Computed values

We ran r²SCAN on BaSrCd₂Bi₂H₂ in P2₁/m, monoclinic ((2,2) superlattice) and found that its CBM effective mass is 0.18 m_0.
When a sheet of InGaSe₂ (bilayer, 180° twist, Se on top of Se) is calculated with LDA, the computed Eg is 1.29 eV.
We ran GGA-PBEsol on Hf₆MnInBi in P6̄, hexagonal and found that its near-Fermi-level density of states (DOS, window half-width ≈ 0.4 eV) is 0.925 states/eV per atom.
We ran r²SCAN+D3(BJ) on Zn₂SeS in P4̄m2, tetragonal ((2,2) superlattice) and found that its V/N is 20.8 Å3/atom.
When TiNbMoRu₄Ag in P4/mmm, tetragonal ((1,1) superlattice) is calculated with PET-MAD-S 1.6 (machine-learned potential), the V/N is 15.0 Å3/atom.
When Ba₂H₂O₂BrCl in P3m1, trigonal ((1,1) superlattice) is calculated with optPBE-vdW, the highest phonon frequency at q = 0 for the cell used in the calculation is 3639 cm^-1.
We ran GGA-PBEsol on SnPbSb₂O₄Cl₂ in Amm2, orthorhombic and found that its hole effective mass (harmonic mean over directions) is 1.039 m_0.
When CeZrS₄ in P4/mmm, tetragonal ((1,1) superlattice) is calculated with LAK, the V/N is 22.6 Å3/atom.
Measurements on Zr2Al3 (Fdd2) find a formation enthalpy of -298 kJ/mol (orthorhombic Al3Zr2 type (oF40), 298 K, solution calorimetry in liquid Al). When Zr₂Al₃ in Fdd2, orthorhombic is calculated with LAK (remark: doubtful: it includes the strain energy of another functional's geometry), the formation energy is -0.59 eV atom⁻¹.
When BaFeCoP₂ in I4̄m2, tetragonal is calculated with GGA-PBEsol, the near-Fermi-level density of states (DOS, window half-width ≈ 0.4 eV) is 0.536 states/eV per atom, the Voigt–Reuss–Hill shear modulus is 68.04 GPa, the isotropic Young's modulus in the Voigt–Reuss–Hill (VRH) scheme is 167.0 GPa, the elastic stiffness c11 is 217.3 GPa, the elastic stiffness c12 is 63.79 GPa and the elastic stiffness c13 is 60.33 GPa.
When tetragonal germanium monoarsenide is calculated with SOGGA, the V/N is 19.6 Å3/atom.
We ran r²SCAN on NbVMo₂B₄ in Amm2, orthorhombic and found that its near-Fermi-level density of states (DOS, window half-width ≈ 0.4 eV) is 0.403 states/eV per atom.
We ran HSE on Ga₂RuIr in Fm3̄m, cubic and found that its computed Eg is 0.00 eV.
We ran GGA-PBEsol on Pt₁₀CdIn in Cmmm, orthorhombic ((2,2) superlattice) (remark: doubtful: the average over energy may be far from the value at the Fermi level itself, and can even change the other way) and found that its near-Fermi-level density of states (DOS, window half-width ≈ 0.4 eV) is 0.853 states/eV per atom.
When LaZnAl2Ge in I4mm is calculated with r²SCAN, the length of lattice vector a is 4.256 Å, the unit-cell parameter c is 10.98 Å, the density is 5.525 g/cm3, the mean NN distance is 2.662 Å and the average bond length from Al to its 8 closest atoms is 2.804 Å.
Experiment gives GaAs (cubic, F-43m) a bulk modulus of 75 GPa. We ran r²SCAN on 2H-gallium monoarsenide and found that its bulk modulus K is 72 GPa.
When Y₂Pt₂NiPdIn₂ in P3m1, trigonal ((2,2) superlattice) is calculated with r²SCAN, the near-Fermi-level density of states (DOS, window half-width ≈ 0.4 eV) is 0.547 states/eV per atom.
We ran MACE-MPA-0 (machine-learned potential) on FeNi2 in P-3m1 and found that its V/N is 11.3 Å3/atom.
We ran LDA on NiPtAuZn in P4/mmm, tetragonal ((1,1) superlattice) and found that its magnetic moment is 0.00 Bohr magnetons per atom.
We ran r²SCAN on MoWBC₂ in Imm2, orthorhombic ((1,1) superlattice) and found that its density is 11.21 g/cm3, its mean NN distance is 1.878 Å, its length of lattice vector a is 2.847 Å, its b lattice parameter is 3.269 Å and its unit-cell parameter c is 10.02 Å.
We ran LDA on Lu₂H₂ClI₃ in P3m1, trigonal and found that its hole effective mass (harmonic mean over directions) is 1.076 m_0.
When VTe₂ (vanadium(IV) telluride) in P3̄m1, trigonal is calculated with SCAN+rVV10, the near-Fermi-level density of states (DOS, window half-width ≈ 0.4 eV) is 0.673 states/eV per atom, the spin polarization near the Fermi level is 73.58 % and the largest atomic spin magnetic moment is 1.692 μ_B.
When SiGeS4 in P-3m1 (2 + 2 superlattice) is calculated with HSE06+D3, the computed Eg is 1.47 eV.
In the lab, Mn2N (ξ-Fe2N type, Pbcn) shows an ordered moment of 1.4 μB (for Mn, 230 K, neutron diffraction). When Mn₂N (dimanganese nitride) in Pnnm, orthorhombic is calculated with optB86b-vdW, the near-Fermi-level density of states (DOS, window half-width ≈ 0.4 eV) is 0.915 states/eV per atom, the spin polarization near the Fermi level is 9.62 % and the largest atomic spin magnetic moment is 1.782 μ_B.